DFT results

With GGA-PBEsol, we obtain for Mg₂Ru₅B₄ [Pbam, no. 55] a resistivity at 300 K of 29.0 μΩ cm.

With r²SCAN, we obtain for yttrium platinum borocarbide [I4/mmm, no. 139] a resistivity at 300 K of 45.0 μΩ cm.

With r²SCAN, we obtain for tetrapalladium sulfide [P4̄2₁c, no. 114] a resistivity at 300 K of 58.0 μΩ cm.

With r²SCAN, we obtain for LaPdCuAl₅ [Imm2, no. 44] a resistivity at 300 K of 20.0 μΩ cm.

With GGA-PBEsol, we obtain for LaCrAsO [P4/nmm, no. 129] a resistivity at 300 K of 91.0 μΩ cm. Measurements on it find a resistivity of 3800 μΩ cm (polycrystal, 300 K, four-probe).

With PBEsol with spin–orbit coupling, we obtain for InSb₂Te₄ [R3̄m, no. 166] a resistivity at 300 K of 72.0 μΩ cm.

With r²SCAN, we obtain for NbFeP [Pnma, no. 62] a resistivity at 300 K of 48.0 μΩ cm.

Calculations on TiW₇ [P4/mmm, no. 123] with PBEsol with spin–orbit coupling yield a resistivity at 300 K of 5.7 μΩ cm.

Calculations on Sr₃Pd₂P₄ [C2/m, no. 12] with r²SCAN yield a resistivity at 300 K of 84.0 μΩ cm.

Calculations on IrIn₂ [Fddd, no. 70] with PBEsol with spin–orbit coupling yield a resistivity at 300 K of 53.0 μΩ cm.

With GGA-PBEsol, we obtain for Ta₂FeB₂ [P4/mbm, no. 127] a resistivity at 300 K of 34.0 μΩ cm.

With r²SCAN, we obtain for Ti6Ni7Ga16 [Fm-3m] a resistivity at 300 K of 87.0 μΩ cm.